According to DFT (PBE), tetragonal LiZnPS₄ [No. 82] (at 2 gigapascals) has a unit cell dimension a of 5.682 Å, a c-axis length of 8.972 Å, a mass per unit volume of 2.655 g/cm3, an average nearest-neighbor distance of 2.146 Å, a minimum first-shell distance around S of 2.059 Å and a largest S–ligand distance in the first coordination shell of 2.059 Å. Experimentally, LiZnPS4 (I-4) at ambient pressure has a = 5.738, c = 8.914 Å (diffraction).
According to DFT (PBEsol), a two-dimensional crystal of MoReS₂Te₂ (uniaxial Δa/a0 = -1.2%, with a the shortest lattice vector) has a unit cell dimension a of 3.202 Å, a lattice parameter b of 5.747 Å, an average nearest-neighbor distance of 2.483 Å, a vertical distance between the top and bottom atoms of 3.634 Å, a minimum first-shell distance around Mo of 2.388 Å and a largest Mo–ligand distance in the first coordination shell of 2.477 Å.
At the DFT-LDA level, FeCo2Ni3 [P2/m] (+1.5% biaxial strain in the (001) plane) shows a unit cell dimension a of 4.316 Å, a lattice parameter b of 2.445 Å, a c-axis length of 5.903 Å, a mass per unit volume of 9.330 g/cm3, an average nearest-neighbor distance of 2.400 Å and a minimum first-shell distance around Co of 2.398 Å.
At the DFT (PBE) level, Ni3In2Sb2 [Cm] shows a unit cell dimension a of 12.39 Å, a lattice parameter b of 4.069 Å, a c-axis length of 5.291 Å, a mass per unit volume of 8.361 g/cm3, an average nearest-neighbor distance of 2.597 Å and a β angle of the conventional unit cell of 104.9 °.
At the DFT (PBEsol) level, hexagonal LaZn₂ [No. 191] (at 1 gigapascals) shows a unit cell dimension a of 4.592 Å, a c-axis length of 3.466 Å, a mass per unit volume of 7.074 g/cm3, an average nearest-neighbor distance of 2.823 Å, a minimum first-shell distance around Zn of 2.651 Å and a largest Zn–ligand distance in the first coordination shell of 2.651 Å.
At the PBE+D3(BJ) level, cinnabar-type HgSe shows a unit cell dimension a of 4.284 Å, a c-axis length of 9.784 Å, a mass per unit volume of 8.956 g/cm3, an average nearest-neighbor distance of 2.564 Å, a minimum first-shell distance around Se of 2.564 Å and a largest Se–ligand distance in the first coordination shell of 2.564 Å. As measured, HgSe (F-43m) has a density of 8.25 g/cm³ (300 K).
At the DFT (PBEsol) level, CaCl2-type CaBr₂ (ε_[010] = +0.5%, uniaxial) shows a unit cell dimension a of 6.485 Å, a lattice parameter b of 6.885 Å, a c-axis length of 4.296 Å, a mass per unit volume of 3.461 g/cm3, an average nearest-neighbor distance of 2.870 Å and a minimum first-shell distance around Ca of 2.870 Å. As measured, CaBr2 (Pnnm) has a = 6.584, b = 6.871, c = 4.342 Å (diffraction, on the paper's own axes). As measured, unstrained CaBr2 (Pnnm) has a density of 3.353 g/cm³ (given as specific gravity).
According to DFT (PBE), hexagonal CaAgAs [No. 189] ((0001) in-plane biaxial strain of +0.8%) has a unit cell dimension a of 7.314 Å, a c-axis length of 4.284 Å, a mass per unit volume of 5.595 g/cm3, an average nearest-neighbor distance of 2.864 Å, a minimum first-shell distance around Ag of 2.785 Å and a largest Ag–ligand distance in the first coordination shell of 3.391 Å. In the lab, unstrained CaAgAs (hexagonal P-62m) shows a = 7.204, c = 4.27 Å (powder XRD).
According to PBE+D3(BJ), wurtzite CdS [No. 186] has a unit cell dimension a of 4.149 Å, a c-axis length of 6.758 Å, a mass per unit volume of 4.763 g/cm3, an average nearest-neighbor distance of 2.537 Å and a shortest interatomic distance involving Cd of 2.537 Å. When it is measured, a = 4.14, c = 6.72 Å (wurtzite, 298 K) and the density is 4.82 g/cm³ (300 K).
According to PBE+D3(BJ), Ga2SeS [P3m1] (+2% uniaxial strain along [11-20]) has a unit cell dimension a of 3.700 Å, a c-axis length of 31.10 Å, a mass per unit volume of 4.459 g/cm3, an average nearest-neighbor distance of 2.416 Å, a minimum first-shell distance around S of 2.377 Å and a largest S–ligand distance in the first coordination shell of 2.393 Å.
At the DFT (PBE) level, trigonal TiMoN₂ [No. 164] (ε_[11̄00] = +2%, uniaxial) shows a unit cell dimension a of 2.904 Å, a c-axis length of 5.553 Å, a mass per unit volume of 7.126 g/cm3, an average nearest-neighbor distance of 2.150 Å, a minimum first-shell distance around N of 2.135 Å and a largest N–ligand distance in the first coordination shell of 2.202 Å.
At the DFT (PBE) level, hexagonal In₂ZrN₂S₂ [No. 187] (at 2 gigapascals) shows a unit cell dimension a of 3.561 Å, a c-axis length of 11.37 Å, a mass per unit volume of 5.494 g/cm3, an average nearest-neighbor distance of 2.411 Å, a minimum first-shell distance around Zr of 2.056 Å and a largest Zr–ligand distance in the first coordination shell of 2.056 Å.
According to DFT-LDA, orthorhombic LiMoPO₅ [No. 62] ((100) in-plane biaxial strain of +0.5%) has a unit cell dimension a of 7.275 Å, a lattice parameter b of 6.538 Å, a c-axis length of 7.294 Å, a mass per unit volume of 4.095 g/cm3, an average nearest-neighbor distance of 1.682 Å and a minimum first-shell distance around Mo of 1.883 Å.
According to DFT (PBEsol), rhombohedral ordered Ge₂.₅Si₀.₅N₄ [No. 166] has a unit cell dimension a of 5.764 Å, a c-axis length of 14.10 Å, a mass per unit volume of 6.180 g/cm3, an average nearest-neighbor distance of 1.907 Å, a minimum first-shell distance around Ge of 1.872 Å and a largest Ge–ligand distance in the first coordination shell of 1.991 Å.
At the DFT (PBEsol) level, tetragonal La₂ZnVO₆ [No. 123] shows a unit cell dimension a of 3.846 Å, a c-axis length of 7.923 Å, a mass per unit volume of 6.944 g/cm3 and an average nearest-neighbor distance of 2.057 Å.
At the r2SCAN meta-GGA level, rhombohedral BiSbSe₃ [No. 160] (at 8 gigapascals) shows a unit cell dimension a of 3.958 Å, a c-axis length of 26.37 Å, a mass per unit volume of 7.904 g/cm3, an average nearest-neighbor distance of 2.795 Å, a minimum first-shell distance around Se of 2.756 Å and a largest Se–ligand distance in the first coordination shell of 2.902 Å.
At the DFT (PBEsol) level, cubic Ti₂MoPt [No. 225] shows a unit cell dimension a of 6.213 Å, a mass per unit volume of 10.71 g/cm3 and an average nearest-neighbor distance of 2.690 Å.
According to PBE+D3(BJ), orthorhombic BiTaF₈ [No. 65] (at 1.5 gigapascals) has a unit cell dimension a of 5.131 Å, a lattice parameter b of 7.166 Å, a c-axis length of 7.346 Å, a mass per unit volume of 6.663 g/cm3 and an average nearest-neighbor distance of 2.015 Å.
According to PBE+D3(BJ), hexagonal Ga₃NSe₃ [No. 189] has a unit cell dimension a of 7.806 Å, a c-axis length of 3.710 Å, a mass per unit volume of 3.903 g/cm3, an average nearest-neighbor distance of 2.058 Å, a minimum first-shell distance around Ga of 1.849 Å and a largest Ga–ligand distance in the first coordination shell of 1.849 Å.
At the DFT (PBEsol) level, HfTi3O8 [Cmmm] shows a unit cell dimension a of 6.551 Å, a lattice parameter b of 6.592 Å, a c-axis length of 6.026 Å, a mass per unit volume of 5.744 g/cm3 and an average nearest-neighbor distance of 1.959 Å.
At the PBE+U level, Li2Ti2CrO7 [P21/m] shows a unit cell dimension a of 7.560 Å, a lattice parameter b of 3.745 Å, a c-axis length of 9.385 Å and a β angle of the conventional unit cell of 96.80 °.
According to PBE+D3(BJ), trigonal Bi₆TeSe₅ [No. 156] has a unit cell dimension a of 4.259 Å, a c-axis length of 22.79 Å, a mass per unit volume of 8.239 g/cm3, an average nearest-neighbor distance of 2.954 Å, a minimum first-shell distance around Bi of 2.876 Å and a largest Bi–ligand distance in the first coordination shell of 3.407 Å.
According to PBE+D3(BJ), trigonal WSSe [No. 164] ((0001) in-plane biaxial strain of +2.4%) has a unit cell dimension a of 3.293 Å, a c-axis length of 12.37 Å, a mass per unit volume of 8.431 g/cm3, an average nearest-neighbor distance of 2.469 Å, a minimum first-shell distance around S of 2.430 Å and a largest S–ligand distance in the first coordination shell of 2.430 Å.
According to DFT (PBE), trigonal ScCu₂GaO₄ [No. 164] has a unit cell dimension a of 3.139 Å, a c-axis length of 11.53 Å, a mass per unit volume of 5.161 g/cm3 and an average nearest-neighbor distance of 1.911 Å.
At the DFT (PBE) level, tetragonal Sr₂TiRuO₆ [No. 123] (at 6 gigapascals) shows a unit cell dimension a of 3.886 Å, a c-axis length of 7.850 Å, a mass per unit volume of 5.885 g/cm3, an average nearest-neighbor distance of 2.098 Å, a minimum first-shell distance around Sr of 2.736 Å and a largest Sr–ligand distance in the first coordination shell of 2.788 Å.
At the DFT (PBEsol) level, rhombohedral Ba₂OS [No. 166] shows a unit cell dimension a of 4.149 Å, a c-axis length of 20.62 Å, a mass per unit volume of 5.229 g/cm3 and an average nearest-neighbor distance of 2.887 Å.
According to PBE+U, triclinic Ba₄EuTi₂N₆ [No. 2] has a unit cell dimension a of 6.471 Å, a lattice parameter b of 9.481 Å and a c-axis length of 9.724 Å.
At the r2SCAN meta-GGA level, monoclinic Y₂Sc₂AlInN₆ [No. 10] ((001) in-plane biaxial strain of -1.5%) shows a unit cell dimension a of 5.591 Å, a lattice parameter b of 3.246 Å, a c-axis length of 7.968 Å, a mass per unit volume of 5.667 g/cm3, an average nearest-neighbor distance of 2.252 Å and a minimum first-shell distance around N of 2.167 Å.
At the DFT (PBE) level, trigonal GaAlAsSb [No. 156] ((0001) in-plane biaxial strain of +1.6%) shows a unit cell dimension a of 4.278 Å, a c-axis length of 6.908 Å, a mass per unit volume of 4.450 g/cm3, an average nearest-neighbor distance of 2.562 Å, a minimum first-shell distance around Al of 2.574 Å and a largest Al–ligand distance in the first coordination shell of 2.706 Å.
According to DFT (PBE), orthorhombic TiRuIr₂O₈ [No. 47] ((001) in-plane biaxial strain of +1%) has a unit cell dimension a of 3.149 Å, a lattice parameter b of 6.512 Å, a c-axis length of 6.416 Å, a mass per unit volume of 8.347 g/cm3, an average nearest-neighbor distance of 1.985 Å and a minimum first-shell distance around Ru of 1.983 Å.
According to DFT (PBEsol), hexagonal Ta₂CO [No. 187] (at 15 gigapascals) has a unit cell dimension a of 2.911 Å, a c-axis length of 5.777 Å, a mass per unit volume of 15.27 g/cm3, an average nearest-neighbor distance of 2.201 Å and a mean Ta-site bond distance (CN = 6) of 2.216 Å.
According to DFT (PBEsol), tetragonal BaTiO₃ [No. 99] has a unit cell dimension a of 3.962 Å, a c-axis length of 4.061 Å, a mass per unit volume of 6.072 g/cm3, an average nearest-neighbor distance of 2.086 Å and a shortest interatomic distance involving Ti of 1.838 Å. Measurements on it find a = 4.01 Å and a density of 5.9 g/cm³.